formula & symmetry & system & measured & functional & remark & result \\
\hline
SC16 GaAs & Pa$\bar{3}$, No. 205 & - & GaAs (cubic, F-43m): density = 5.32 g/cm³ (298 K) & r²SCAN & - & lattice parameter a 6.961 Å; calculated density 5.696 g/cm3; average nearest-neighbor distance ⟨d$_{NN}$⟩ 2.415 Å \\
TaNb$_2$Cr$_2$N$_5$ & Imm2, No. 44 & at 10 GPa & - & r²SCAN & - & lattice parameter a 3.012 Å; b-axis lattice constant 4.237 Å; lattice parameter c 15.29 Å; calculated density 9.203 g/cm3; average nearest-neighbor distance ⟨d$_{NN}$⟩ 2.103 Å; shortest center-to-vertex distance in the Cr coordination polyhedron 2.076 Å \\
β-acetonitrile (C$_2$H$_3$N) & - & at 4 GPa & C2H3N (Cmc21): a = 6.187, b = 5.282, c = 7.887 Å (206 K, diffraction, on the paper's own axes) & HSE06+D3 & - & lattice parameter a 5.496 Å; b-axis lattice constant 4.899 Å; lattice parameter c 7.239 Å; calculated density 1.399 g/cm3; average nearest-neighbor distance ⟨d$_{NN}$⟩ 1.110 Å; shortest center-to-vertex distance in the N coordination polyhedron 1.153 Å \\
Y$_2$TaNbO$_8$ & Pnc2, No. 30 & at 12 GPa & - & r²SCAN & - & lattice parameter a 5.099 Å; b-axis lattice constant 4.490 Å; lattice parameter c 12.67 Å; calculated density 6.634 g/cm3; average nearest-neighbor distance ⟨d$_{NN}$⟩ 1.963 Å; average of the 6 shortest interatomic distances from the Y site 2.208 Å \\
Si$_7$C$_5$Ge$_2$ & R3m, No. 160 & - & - & r²SCAN+rVV10 & - & lattice parameter a 3.026 Å; lattice parameter c 70.11 Å; calculated density 3.601 g/cm3; average nearest-neighbor distance ⟨d$_{NN}$⟩ 1.957 Å; shortest center-to-vertex distance in the C coordination polyhedron 1.856 Å; longest C–X distance (X = first-shell neighbor) 1.904 Å \\
CoPd3Ni3 & R3m & - & - & r²SCAN & - & lattice parameter a 2.645 Å; lattice parameter c 44.08 Å; calculated density 10.34 g/cm3; average nearest-neighbor distance ⟨d$_{NN}$⟩ 2.533 Å \\
Zn2In2S5 & R3m & - & a = 3.85, c = 46.27 Å (IIIa, 300 K) & HSE06+D3 & - & lattice parameter a 3.873 Å; lattice parameter c 45.38 Å; calculated density 4.400 g/cm3; average nearest-neighbor distance ⟨d$_{NN}$⟩ 2.384 Å; shortest center-to-vertex distance in the S coordination polyhedron 2.233 Å; longest S–X distance (X = first-shell neighbor) 2.570 Å \\
Ta$_{12}$RhAuSb$_2$ & Pmm2, No. 25 & (001) plane strained biaxially by -0.8% & - & r²SCAN & - & lattice parameter a 5.185 Å; b-axis lattice constant 5.186 Å; lattice parameter c 10.50 Å; calculated density 15.97 g/cm3; average nearest-neighbor distance ⟨d$_{NN}$⟩ 2.651 Å; shortest center-to-vertex distance in the Ta coordination polyhedron 2.508 Å \\
Pb2Cd2SSe3 & P3m1 & - & - & HSE06 & - & lattice parameter a 4.298 Å; lattice parameter c 16.40 Å; calculated density 5.747 g/cm3; average nearest-neighbor distance ⟨d$_{NN}$⟩ 2.707 Å \\
Ge$_3$Si$_4$C$_3$ & Cm, No. 8 & at 16 GPa & - & r²SCAN & doubtful: the k-mesh, or the interpolation on it, may be too coarse & lattice parameter a 18.67 Å; b-axis lattice constant 3.068 Å; lattice parameter c 4.568 Å; shortest center-to-vertex distance in the Ge coordination polyhedron 1.916 Å; longest Ge–X distance (X = first-shell neighbor) 2.409 Å \\
LaVO$_3$ & Imma, No. 74 & - & - & PBEsol & - & lattice parameter a 5.433 Å; b-axis lattice constant 7.681 Å; lattice parameter c 5.504 Å; calculated density 6.877 g/cm3; average nearest-neighbor distance ⟨d$_{NN}$⟩ 2.047 Å \\
C$_6$Cl$_2$N$_2$S$_4$ & P2$_1$/c, No. 14 & - & a = 3.85, b = 7.958, c = 15.528 Å (293 K, X-ray diffraction, on the paper's own axes) & r²SCAN+D3(BJ) & - & lattice parameter a 3.823 Å; b-axis lattice constant 7.920 Å; lattice parameter c 15.47 Å; calculated density 2.132 g/cm3; average nearest-neighbor distance ⟨d$_{NN}$⟩ 1.490 Å; conventional unit cell angle β 95.95 ° \\
α-AgSbS$_2$ & C2/c, No. 15 & (100) plane strained biaxially by +2.4% & AgSbS2 (C2/c): a = 12.859, c = 13.227 Å (295 K, powder XRD, on the paper's own axes); unstrained AgSbS2 (miargyrite, C2/c): density = 5.29 g/cm³ (X-ray density from unit cell) & r²SCAN & - & lattice parameter a 12.52 Å; b-axis lattice constant 4.726 Å; lattice parameter c 13.58 Å; calculated density 4.916 g/cm3; average nearest-neighbor distance ⟨d$_{NN}$⟩ 2.454 Å; shortest center-to-vertex distance in the S coordination polyhedron 2.393 Å \\
Ni$_2$CuSn & F$\bar{4}$3m, No. 216 & - & - & r²SCAN & - & lattice parameter a 5.933 Å; calculated density 9.531 g/cm3; average nearest-neighbor distance ⟨d$_{NN}$⟩ 2.569 Å \\
Pt$_3$Pd$_2$Cu & P$\bar{3}$m1, No. 164 & at 6 GPa & - & r²SCAN & - & lattice parameter a 2.722 Å; lattice parameter c 13.35 Å; calculated density 16.70 g/cm3; average nearest-neighbor distance ⟨d$_{NN}$⟩ 2.665 Å; shortest center-to-vertex distance in the Pd coordination polyhedron 2.722 Å; longest Pd–X distance (X = first-shell neighbor) 2.792 Å \\
HfCaNa$_{2}$Te$_{4}$ & #10 & under biaxial strain of +1% in the (010) plane & - & HSE06 & - & lattice parameter a 7.688 Å; b-axis lattice constant 4.284 Å; lattice parameter c 7.938 Å; calculated density 5.170 g/cm3; average nearest-neighbor distance ⟨d$_{NN}$⟩ 3.032 Å; shortest center-to-vertex distance in the Hf coordination polyhedron 2.899 Å \\
Pb2Si5C4Ge3 & R3m & at 1 GPa & - & r²SCAN & - & lattice parameter a 3.221 Å; lattice parameter c 79.30 Å; calculated density 5.737 g/cm3; average nearest-neighbor distance ⟨d$_{NN}$⟩ 2.113 Å \\
VSn$_4$S$_8$Se$_2$ & P3m1, No. 156 & - & - & r²SCAN+rVV10 & - & lattice parameter a 3.633 Å; lattice parameter c 29.82 Å; calculated density 4.580 g/cm3; average nearest-neighbor distance ⟨d$_{NN}$⟩ 2.552 Å \\
SrCo2O3 & Cmmm & - & - & r²SCAN & - & lattice parameter a 3.851 Å; b-axis lattice constant 11.38 Å; lattice parameter c 3.569 Å; calculated density 5.382 g/cm3; average nearest-neighbor distance ⟨d$_{NN}$⟩ 1.982 Å; shortest center-to-vertex distance in the Sr coordination polyhedron 2.625 Å \\
TlSeS & P21/c & - & - & rev-vdW-DF2 & doubtful: the cell's symmetry or starting geometry may have kept it from a lower structure & lattice parameter a 5.302 Å; b-axis lattice constant 9.298 Å; lattice parameter c 7.091 Å; calculated density 5.994 g/cm3; average nearest-neighbor distance ⟨d$_{NN}$⟩ 2.528 Å; conventional unit cell angle β 90.95 ° \\
γ-GaSe & R3m & +1.6% uniaxial strain along [1-100] & unstrained GaSe (3-layer polytype, R3m): a = 3.75, c = 24 Å; unstrained GaSe (phase not stated): density = 5.03 g/cm³ (298 K) & HSE06+D3 & - & lattice parameter a 3.801 Å; lattice parameter c 24.41 Å; calculated density 4.896 g/cm3; average nearest-neighbor distance ⟨d$_{NN}$⟩ 2.455 Å; shortest center-to-vertex distance in the Se coordination polyhedron 2.460 Å; longest Se–X distance (X = first-shell neighbor) 2.473 Å \\
SrYF$_5$ & C2/c, No. 15 & - & - & r²SCAN & - & lattice parameter a 4.288 Å; b-axis lattice constant 15.66 Å; lattice parameter c 5.673 Å; calculated density 4.741 g/cm3; average nearest-neighbor distance ⟨d$_{NN}$⟩ 2.296 Å; conventional unit cell angle β 93.12 ° \\
In$_5$GaP$_6$ & P3m1, No. 156 & (0001) plane strained biaxially by +2% & - & r²SCAN & - & lattice parameter a 4.194 Å; lattice parameter c 20.14 Å; calculated density 4.492 g/cm3; average nearest-neighbor distance ⟨d$_{NN}$⟩ 2.529 Å; shortest center-to-vertex distance in the P coordination polyhedron 2.378 Å; longest P–X distance (X = first-shell neighbor) 2.574 Å \\
Ge$_6$Se$_5$Te & C2/m, No. 12 & at 0.5 GPa & - & r²SCAN & - & lattice parameter a 17.57 Å; b-axis lattice constant 3.974 Å; lattice parameter c 8.233 Å; calculated density 5.677 g/cm3; average nearest-neighbor distance ⟨d$_{NN}$⟩ 2.682 Å; shortest center-to-vertex distance in the Te coordination polyhedron 2.918 Å \\